Simulation summary

Crystal & Symmetry & Case & Functional & Remark & Result & measured \\
\hline
Fe$_{20}$Ge$_6$Nd$_3$ & Fm$\bar{3}$m, #225 & - & GGA-PBE & - & V/N 15 Å3/atom & - \\
CrP$_2$ & P6/mmm, #191 & - & GGA-PBEsol & not the ground state & orientationally averaged ρλ figure of merit 5.410 10⁻¹⁶ Ω m²; ab-plane ρ × λ 5.662 10⁻¹⁶ Ω m²; ρ × λ parallel to the c axis 4.968 10⁻¹⁶ Ω m² & - \\
CoFe$_6$Ni$_2$Pt & P4mm, #99 & - & MACE-MPA-0 (machine-learned potential) & - & formation energy from the elements 0.0 eV per atom & - \\
GeSi5 & P3m1 & - & GGA-PBE & - & V/N 21 Å3/atom & - \\
Al$_2$NP & P$\bar{6}$m2, #187 & - & SCAN & - & directional harmonic mean hole mass ⟨1/m$_h$*⟩⁻¹ 1.190 m_0 & - \\
Ge$_3$Ni$_4$Pt$_4$Sn$_5$ & Pm, #6 & - & revTPSS & - & mean density of states in a window of roughly ±0.4 eV centred on E$_F$ 0.434 states/eV per atom & - \\
rhombohedral BiFeO3 & R3c & - & HSE & - & calculated lowest direct bandgap 3.181 eV; largest single-site spin moment (m$_{max}$) 4.111 Bohr magnetons & ordered moment 3.7 μB (perovskite, for Fe, neutron diffraction) \\
Ba$_2$HfO$_6$Zr & P4/mmm, #123 & - & GGA-PBE & doubtful: it includes the strain energy of another functional's geometry & formation energy from the elements -3.4 eV per atom & - \\
AlCaLiP$_2$ & Pmmm, #47 & -1.5% equibiaxial strain in (001) & GGA-PBE & - & mean density of states in a window of roughly ±0.2 eV centred on E$_F$ 0.501 states/eV per atom; direction-averaged in-plane stress σ$_{ip}$ (positive for tension) -0.280 GPa & - \\
O$_2$SnZn & P4mm, #99 & - & PBE+D3(BJ) & - & a 3.888 Å; lattice constant c 4.438 Å; D$_{calc}$ 5.349 g/cm³; nearest-neighbor distance averaged over all atoms 2.075 Å & - \\
As$_2$B$_4$NP & Pmm2, #25 & - & PBE+D3(BJ) & - & a 3.126 Å; b-axis lattice constant 6.916 Å; lattice constant c 5.461 Å; D$_{calc}$ 3.349 g/cm³; nearest-neighbor distance averaged over all atoms 1.727 Å & - \\
NTaTi & Cmmm, #65 & shear strain of +1.8% between the [100] and [001] directions & PW91 & - & calculated energy band gap 0.0 eV & - \\
cubic perovskite HfO$_3$Sn & - & - & TPSS & - & electron effective mass 0.24 m_0 & - \\
Bi$_2$K$_3$O$_9$Sb & P4/mmm, #123 & - & PET-OMat-S (machine-learned potential) & - & single-crystal elastic constant C44 54.64 GPa; VRH Poisson's ratio 0.164; v$_L$ (polycrystal) 5.507 km/s; transverse sound velocity v$_t$ of the polycrystalline aggregate 3.491 km/s; Debye characteristic temperature from elastic data 463.8 K & - \\
CdCuO2 & P4/mmm & - & GGA-PBE & - & formation energy from the elements -0.6 eV per atom & - \\
CuLa$_4$LiO$_8$ & Cmmm, #65 & - & vdW-DF-cx & - & V/N 13 Å3/atom & volume 12.96 Å³/atom (diffraction) \\
AlCu$_3$ & P4/mmm, #123 & - & GGA-PBEsol & without LO-TO splitting & highest phonon wavenumber at q = 0 (without LO–TO splitting) 305 cm-1 & - \\
BaMnNbSb$_2$ & I$\bar{4}$m2, #119 & - & GGA-PBEsol & - & V/N 26 Å3/atom & - \\
NbS$_8$VW$_2$ & Pmm2, #25 & -1.6% equibiaxial strain in (010) & PBE+D3(BJ) & - & a 3.140 Å; b-axis lattice constant 11.99 Å; lattice constant c 5.431 Å; D$_{calc}$ 6.235 g/cm³; nearest-neighbor distance averaged over all atoms 2.382 Å; shortest S nearest-neighbour distance 2.349 Å & - \\
Al2InN3 & P-3m1 & -1% biaxial strain in the (0001) plane & GGA-PBE & - & electron effective mass 0.36 m_0 & - \\
CdLi$_2$S$_4$Si & I$\bar{4}$, #82 & ε = -3% along [001], all other strain components zero & GGA-PBE & - & energy relative to the unstrained structure 3.461 meV per atom; uniaxial tensile stress (negative in compression) -1.753 GPa & - \\
siderite (CFeO$_3$) & R$\bar{3}$c, #167 & (11$\bar{2}$0) in-plane biaxial strain of +2%, no out-of-plane cell relaxation & SevenNet-0 (machine-learned potential) & - & energy relative to the unstrained structure 5.670 meV per atom; direction-averaged in-plane stress σ$_{ip}$ (positive for tension) 4.225 GPa & - \\
HfO$_4$Ti & P2$_1$/c, #14 & - & DFT-LDA & - & d$_{min}$(Ti–any atom) 1.924 Å & - \\
B3Al2Sb5 & C2 & - & r²SCAN & - & V/N 22 Å3/atom & - \\